Simulation summary

* Ag2GaAlSe4 (I-4), neutral Ag vacancy (site 2 of 2), 32-atom cell, from the pure elements: PET-OMat-S (machine-learned potential) ΔEf 0.41 eV
* HfSe2 (P21/c): r2SCAN lattice parameter a 6.389 Å, unit-cell edge length b 6.682 Å, cell length c 6.634 Å, density ρ 7.986 g/cm³, avg. NN distance rNN 2.663 Å, β (conventional cell) 98.90 deg; vs observed: HfSe2 (P-3m1): density = 7.46 g/cm³
* ilmenite-type manganese metastannate: mBJ maximum spin magnetic moment on a single atom 4.525 μ_B
* SbTi₃ (Pm-3n), In substitutional on Sb, 1 in 8: PBEsol near-Fermi-level density of states (DOS, window half-width ≈ 0.4 eV) 1.466 states/eV per atom
* CGe₄Si₃ (R3m): PBE near-Fermi-level density of states (DOS, window half-width ≈ 0.4 eV) 0.074 states/eV per atom
* Sr2ZnN2 (I4/mmm), Bi substituting for Sr, 1 in 10: mBJ total magnetic moment per cell 1 μ_B, maximum spin magnetic moment on a single atom 0.296 μ_B
* ScInGaAlO6 (R3): LDA effective mass of electrons 0.36 mₑ
* HZO (Pc): LDA minimum interatomic distance 2.022 Å
* AsGaInN (Pmm2), under -2% of biaxial strain in the (100) plane (on the ordered crystal's own axes): PBE+D3(BJ) near-Fermi-level density of states (DOS, window half-width ≈ 0.4 eV) 0.151 states/eV per atom
* In₂Sb₂Se₃Te₃ (Cm), freestanding sheet, 1 layer: HSE06@PBE calculated direct band gap 1.324 eV
* Au₄LaO₈Rb (I-4), neutral Au self-interstitial, 28-atom cell, from the pure elements: PBEsol ΔEf 4.28 eV
* AuCuLa₂Se₄ (Pma2): SevenNet-0 (machine-learned potential) E_form -1.32 eV/atom
* CN₂V₂Zr (P3m1), S substitutional on N (next to 3 V and 3 Zr), 12.5% S: optB88-vdW near-Fermi-level density of states (DOS, window half-width ≈ 0.4 eV) 0.486 states/eV per atom
* HfTiO4 (P2/c): PBE ε(0) 25.7; vs observed: HfTiO4 (alloy, Pbcn): static permittivity = 33 (293 K, dielectric measurement at 1 kHz)
* AlO₆ScY₂ (P-6m2): PBEsol E_form -3.50 eV/atom
* MgO₂Zn (P3m1), Cu substitutional on Zn (site 1 of 2), 1 in 8: PBE lattice parameter a 3.293 Å, cell length c 10.44 Å, average nearest-neighbor distance at the 4-coordinate dopant site 2.013 Å, ΔV_atom/V_atom -0.195 %